Calculations on Sc₂S in P6₃mc with rMS-RPBEl yield a formation enthalpy of -1.19 eV atom⁻¹. With r2SCAN+rVV10, we obtain for rock-salt titanium(IV) carbide (uniaxially strained by +0.75% along [001]) a N(E) within ~0.2 eV of E_F of 0.128 states/eV per atom, an intraband plasma frequency ω_p (isotropic average) of 3.825 eV, a Drude plasma frequency for light polarized in the basal plane of 3.820 eV, an unscreened plasma frequency along c of 3.835 eV, a direction-averaged resistivity scaling figure of merit (ρ_0λ) of 23.26 10⁻¹⁶ Ω m² and an in-plane ρ_0 × λ (⊥ c) of 23.28 10⁻¹⁶ Ω m². With DFT (PBEsol), we obtain for Y2CuAg in Amm2 a formation enthalpy of -0.26 eV atom⁻¹. Calculations on Cs₂ZnCl₂Br₂ in I4/mmm with r2SCAN meta-GGA (remark: doubtful) yield a harmonic average of the effective mass of holes over crystal directions of 2.192 m_0. Calculations on CuVO₃ in Cmcm with PET-OMat-S (machine-learned potential) (remark: without LO-TO splitting) yield a highest-frequency Γ mode without LO–TO splitting of 949 cm⁻¹. With optB86b-vdW, we obtain for Hf₂SbS in R3m a V/N of 20.0 Å³/atom. With HSE06 hybrid DFT, we obtain for TaNbCuAl₃ in R3m (uniaxially strained by -2% along [11̄00]) an energy relative to the unstrained structure of 6.156 meV per atom and a uniaxial stress (tension positive) of -6.513 GPa. With r2SCAN meta-GGA, we obtain for La2SnSe in R-3m a formation enthalpy of -1.57 eV atom⁻¹. With DFT (PBEsol), we obtain for Pb₂SeTe in P4/nmm (+0.8% (001) biaxial strain) a lowest q = 0 optical phonon frequency ν_opt (minus sign if imaginary) of -33.55 cm⁻¹. Measurements on ZrSiTe (P4/nmm) find a volume of 21.58 Å³/atom (diffraction). With r2SCAN+rVV10, we obtain for ZrSiTe in P4/nmm a V/N of 22.4 Å³/atom. Calculations on Sn₂S₃Se in P1̄ (+0.8% (100) biaxial strain) with r2SCAN+D3(BJ) yield an energy relative to the unstrained structure of 1.444 meV per atom and a mean in-plane stress σ_∥ (positive = tensile) of 1.175 GPa. Calculations on NiB (nickel monoboride) in Cmcm (under +6.75% shear between [100] and [010]) with DFT (PBEsol) yield a lowest q = 0 optical phonon frequency ν_opt (minus sign if imaginary) of 210.1 cm⁻¹.